GaZr$_{6}$CsSi$_{9}$Te$_{2}$ in P$\bar{4}$m2, tetragonal was studied in r²SCAN+rVV10, where its average surface energy γ$_{avg}$ of the Wulff particle equals 0.71 J/m2, its fractional area of the dominant set of symmetry-equivalent faces on the Wulff polyhedron equals 69 %, its Wulff shape flatness equals 4.33, its particle elongation (Gibbs–Wulff construction) equals 1, its sphericity of the equilibrium crystal shape equals 0.65 and its energy of formation for a particle 5 nanometres in size equals -0.635 eV/atom.
V$_{2}$Gd$_{2}$O$_{2}$Se$_{3}$ in P6$_{3}$/mmc, hexagonal was studied in DFT-HSE06, where its calculated E$_{g}$ equals 2.61 eV.
Within DFT-r2SCAN, SnSr$_{3}$Se$_{3}$S in R3m, rhombohedral is found to have an electronic part of the relative permittivity at the r²SCAN level of 7.55.
Within DFT-r2SCAN, the Sn$_{6}$Fe$_{6}$Sc(0001) surface in P6/mmm, hexagonal (slab: large) is found to have a r²SCAN adsorption energy of F of -0.68 eV.
NiCaSi in Pnma, orthorhombic was studied in DFT-PBEsol, where its average volume per atom equals 16.5 Å3/atom.
Within r²SCAN+rVV10, BN in R3m, rhombohedral (remark: no self-trapped carrier was found) is found to have a hole self-trapping energy of 0.00 eV.
Y4N2Te3 in Pnnm was studied in r²SCANh, where its average volume per atom equals 25.9 Å3/atom.
2H-MnBaO$_{3}$ in P6$_{3}$/mmc, hexagonal was studied in r²SCAN+U, where its formation energy from the elements equals -2.54 eV/atom.
the Th$_{2}$O$_{2}$S(10$\bar{1}$4) surface in P$\bar{3}$m1, trigonal was studied in DFT-PBEsol, where its surface energy γ equals 0.95 J/m2.
A neutral N vacancy in Hf5N2 in C2/c was studied in DFT-r2SCAN, where its change in net magnetic moment per vacancy equals 0.00 μ_B.
Within r²SCAN+rVV10, the Na$_{2}$TeO$_{3}$(012) surface in P2$_{1}$/c, monoclinic is found to have a surface energy γ of 0.43 J/m2.
V$_{6}$Fe$_{5}$MgO$_{24}$ in P$\bar{1}$, triclinic was studied in r²SCAN+U, where its formation energy from the elements equals -2.10 eV/atom.
Na$_{23}$AgC$_{12}$N$_{24}$ in Cm, monoclinic was studied in DFT-r2SCAN, where its average volume per atom equals 12.8 Å3/atom.
Within DFT-r2SCAN, Pt$_{9}$Rh$_{3}$La$_{4}$ in Pm$\bar{3}$m, cubic is found to have a formation energy from the elements of -0.74 eV/atom.
Within DFT-PBEsol, Os$_{2}$HfSc in Fm$\bar{3}$m, cubic is found to have a magnetic moment per atom of 0.00 μB per atom.
Within DFT-HSE06, AlCuCOCl$_{4}$ in P$\bar{1}$, triclinic is found to have a calculated minimum vertical gap between the valence and conduction bands of 5.50 eV.
Within DFT-r2SCAN, Rb2Ti2O5 in P-43m is found to have a magnetic moment per atom of 0.00 μB per atom.
Within DFT-HSE06, ScHgO$_{2}$ in P2/m, monoclinic is found to have a magnetic moment per atom of 0.00 μB per atom.
Within DFT-r2SCAN, W$_{2}$V$_{2}$O$_{11}$ in C2/m, monoclinic is found to have a formation energy from the elements of -2.37 eV/atom.
the CoFe$_{2}$Tc(110) surface in Fm$\bar{3}$m, cubic (slab: large) was studied in learned potential, on a structure that it relaxed and DFT didn't, where its MLIP adsorption energy of N (MLIP-relaxed structure, no DFT relaxation) equals -1.49 eV, its MLIP adsorption energy of O (MLIP-relaxed structure, no DFT relaxation) equals -1.01 eV and its adsorption energy of N relative to that of O from a machine-learned potential, on a structure relaxed with that potential rather than DFT equals -0.48 eV.
Within DFT-r2SCAN, NbV7O20 in P1 is found to have an incompressibility of 32 GPa.
Within DFT-r2SCAN, La3Mg3Ni2Zn in P-62m is found to have a volumetric mass density of 5.37 g/cm³, an atomisation energy per atom of 3.31 eV/atom and a DOS at the Fermi level of 0.672 per eV per atom.
Within a search for hops corrected in HSE06 (with a learned potential, which alone relaxed some or all structures), Lu2Mg3O6 in C2/c (ion: Cu, by: interstitial, directions: 1) is found to have a lowest barrier to long-range interstitial Cu migration with the HSE06 hybrid functional of 3.42 eV.
Ca12Be17O29 in F-43m was studied in DFT-HSE06, where its calculated minimum vertical gap between the valence and conduction bands equals 5.06 eV.
Within DFT-r2SCAN, Pt$_{2}$IrMo in C2/m, monoclinic is found to have a shear modulus of 136 GPa and an elastic modulus of 356 GPa.
epsilon-TiO was studied in r²SCAN+U, where its average volume per atom equals 10.5 Å3/atom. Experimentally, TiO (Fm-3m) has a volume of 9.89 Å³/atom (diffraction).
Within DFT-r2SCAN, ZnTa$_{2}$HfC$_{2}$ in P6$_{3}$/mmc, hexagonal is found to have an incompressibility of 197 GPa.
Within r²SCAN+rVV10, for its lowest face, MoTa$_{2}$BAs in Cmcm, orthorhombic is found to have a surface energy of 0.47 J/m2 and a WF of 4.54 eV.
the TiZr$_{2}$Si$_{2}$(111) surface in P4/mbm, tetragonal was studied in DFT-r2SCAN, where its workfunction equals 4.08 eV.
The (230) surface of Na2ZnGeO4 in Pc was studied in DFT-r2SCAN (remark: may be polar), where its surface energy γ equals 0.77 J/m2.
AuLa$_{15}$O$_{24}$ in P$\bar{1}$, triclinic was studied in DFT-r2SCAN, where its magnetic moment per atom equals 0.00 μB per atom.
Al$_{4}$Ga$_{3}$AuCu$_{6}$O$_{14}$ in R3, rhombohedral was studied in DFT-r2SCAN, where its shear modulus equals 79 GPa and its elastic modulus equals 207 GPa.